{"compound": "BiNbO4", "space_group": "#15", "system": "-2% equibiaxial strain in (001)", "method": "HSE06", "computed lowest direct bandgap [eV]": 3.839, "lab value": "BiNbO4 (P-1): optical gap = 3.36 eV (at an unstated temperature, by diffuse reflectance, on a polycrystal)"}
{"compound": "ScCu2GaO4", "space_group": "#164", "system": "external pressure of 12 GPa", "method": "PBEsol", "computed lowest direct bandgap [eV]": 1.934}